Hf1 O8 Si1 Ti2 (space group P2/m) | SevenNet-l3i5 (machine-learned potential) (remark: without LO-TO splitting) | top optical phonon: 815 cm-1
Ni1 Pd1 (space group P6_3/mmc) | r2SCAN | calculated band gap: 0.00 eV
Ge-I | PBEsol+D3(BJ) | bulk modulus: 72 GPa; vs measured: bulk modulus 77 GPa (298 K)
t-HfO2, under biaxial strain of -2% in the (001) plane | PBEsol | mean in-plane stress, positive in tension: -13.15 GPa
Ga2SeS, sheet | MACE-MPA-0 (machine-learned potential) | mean in-plane Young's modulus of the sheet: 66.48 N/m
TaNbAsP (space group Imm2), -3.6% biaxial strain in the (010) plane | PBEsol | volume: 15.7 Å³/atom
Ge1 Sc2 Se1 Te3 (space group Imm2), +1.6% [010] uniaxial strain | PBEsol | volume: 27.0 Å³/atom
ordered HfGe0.5Si1.5 (space group C2) | LDA | volume: 15.9 Å³/atom
Si5Ge4Sn (space group R3m), at 4 GPa | r2SCAN | volume: 21.4 Å³/atom
C2 Mo1 Zr1 (space group P4/mmm), in the TaMoC2 lattice | PBEsol | calculated band gap: 0.00 eV
SiGe (space group I-4m2) | LDA | volume: 16.3 Å³/atom
alpha-Ge3N4 | PBEsol | bulk modulus: 174 GPa; vs measured: bulk modulus 178 GPa (α)
O3 Sn1 Sr1 (space group P4/mbm), under biaxial strain of +1.6% in the (001) plane | HSE06@PBE | calculated band gap: 2.56 eV; vs measured: unstrained O3 Sn1 Sr1 (Pnma): band gap 4.0 eV (approximate value)
Zr4S3Se3Te2 (space group Pm), on the lattice of Mo4S3Se3Te2 | PBE+D3(BJ) | calculated band gap: 0.00 eV
ordered Mg0.4Cd0.4Hg0.2Se (space group P3m1), biaxially strained by +3% in the (11-20) plane, cell otherwise fixed | PBE | mean distance to the nearest neighbour: 2.694 Å | shortest distance from Se to its first shell of neighbours: 2.656 Å | longest distance from Se to its first shell of neighbours: 2.775 Å
ordered FeS0.25Te0.75 (space group Amm2) | LDA | net moment: 0.97 μB/atom
Ga1 Te1, 2D slab | PBEsol+D3(BJ) | electron affinity: 3.80 eV
Au1 Cu1 Sn2 (space group P-3m1), under biaxial strain of +1% in the (0001) plane | MACE-MPA-0 (machine-learned potential) | energy relative to the unstrained cell: 1.446 meV/atom | mean in-plane stress, positive in tension: 1.062 GPa
Ge6 Pb1 Sn1 (space group Pm) | PBE (remark: doubtful) | density of states within about 0.2 eV of the Fermi level: 0.105 states/eV per atom
HfTiNb2O8 (space group C222) | PBEsol | net moment: 0.09 μB/atom
Cr1 N1 (space group I4/mmm), sheared by +0.75% between the [110] and [001] axes | PBE | largest spin moment on one atom: 2.255 μB | energy relative to the unstrained cell: 0.223 meV/atom | shear stress: 0.704 GPa; vs measured: unstrained Cr1 N1 (orthorhombic antiferromagnetic, Pnma): ordered moment 2.36 μB (for Cr, neutron diffraction)
Hf1 O8 Ti2 W1 (space group Pm), biaxially strained by +1% in the (001) plane, cell otherwise fixed | vdW-DF-C09 | energy relative to the unstrained cell: 3.747 meV/atom | mean in-plane stress, positive in tension: 5.042 GPa
H2HfMoO6 (space group R-3) | PBE | calculated smallest direct gap: 1.961 eV
La1 Ru3 Si2 (space group P6/mmm) | PW91 | calculated band gap: 0.00 eV; vs measured: La1 Ru3 Si2 (phase not stated): band gap 0 eV (a metal, no gap)
defect chalcopyrite ZnGa2Se4 (space group I-4) | PBEsol | static permittivity: 11.0
B1 N1 (space group Fmm2), +2.4% [100] uniaxial strain, lateral dimensions fixed | GW (G0W0@PBE) | calculated smallest direct gap: 6.113 eV; vs measured: B1 N1 (hexagonal (h-B1 N1), P63/mmc): smallest direct gap 6.45 eV (film, doped, 300 K, photocurrent excitation spectroscopy)
Bi1 In1 (space group Pmmn), under biaxial strain of -3% in the (001) plane | PBEsol | volume: 28.5 Å³/atom; vs measured: unstrained Bi1 In1 (P4/nmm): volume 29.88 Å³/atom (diffraction)
Cd1 Mg3 O6 Zn2 (space group P3m1), under biaxial strain of -1% in the (0001) plane | SevenNet-l3i5 (machine-learned potential) | volume: 12.9 Å³/atom
Co3PtSi4 (space group R3), +1.12% shear strain between [11-20] and [0001] | PBEsol | mean distance to the nearest neighbour: 2.346 Å | shortest distance from Co to its first shell of neighbours: 2.334 Å | longest distance from Co to its first shell of neighbours: 2.822 Å
rock-salt HgO | HSE06 | calculated band gap: 0.00 eV; vs measured: HgO (Pnma): band gap 2.2 eV
isoferroplatinum (Pt3Fe) | SevenNet-0 (machine-learned potential) (remark: not the ground state) | shear modulus (Hill average): 56.21 GPa | Young's modulus (Hill average): 157.4 GPa | elastic constant C11: 307.2 GPa | elastic constant C12: 239.8 GPa | elastic constant C44: 79.17 GPa | Poisson's ratio (Hill average): 0.400
Cl6 Cs1 Ge2 Tl1 (space group P4/mmm) | MACE-MPA-0 (machine-learned potential) | volume: 30.0 Å³/atom